zinc-blende copper monoxide by HISS → calculated band gap 0.00 eV
TaAgNiCu (I-4m2) by r2SCAN → calculated band gap 0.00 eV
CdHgZn2S4 (Cm), +1.5% uniaxial strain along [010] by PBEsol+D3(BJ) → calculated band gap 0.88 eV
Mg2PdAg (P4/mmm) by SCAN+rVV10 → calculated band gap 0.00 eV
Pb2Cd2SeTe3 (Pm) by HSE06 → calculated band gap 1.30 eV
zinc carbodiimide (C2/m) by evGW@r²SCAN → calculated band gap 4.57 eV; vs lab value: ZnCN2 (I-42d): band gap 4.32 eV (indirect gap)
InGa5B2P8 (R3m), cell parameters taken from InGa5B2As8 by HSE06 → calculated band gap 0.69 eV
SrIn2I4 (C2/m), -2.4% biaxial strain in the (010) plane by r²SCAN50 → calculated band gap 4.68 eV
AlN (P42/mnm) by DD-RSH-CAM → calculated band gap 6.03 eV; vs lab value: AlN (wurtzite, P63mc): band gap 6.23 eV (direct)
InAl5N4Sb2 (R3), on the lattice of InAl5N4As2 by TM → calculated band gap 0.00 eV
BiCuO2 (P63/mmc) by evGW0@r²SCAN → calculated band gap 0.99 eV
sphalerite (zinc monosulfide) by LDA → calculated band gap 1.92 eV; vs lab value: band gap 3.54 eV (sphalerite, 298 K)
NaZnSeH (R-3m), ε_biax = +1.5% in the (11-20) plane by r²SCAN+SOC → calculated band gap 2.68 eV
BaSr4Te5 (C2/m) by HSE06 → calculated band gap 2.31 eV
antifluorite dipotassium selenide (Fm-3m) by r2SCAN → calculated band gap 2.60 eV
Hf2TaS2Se4 (P3m1) by HSE06+D3(BJ) → calculated band gap 0.00 eV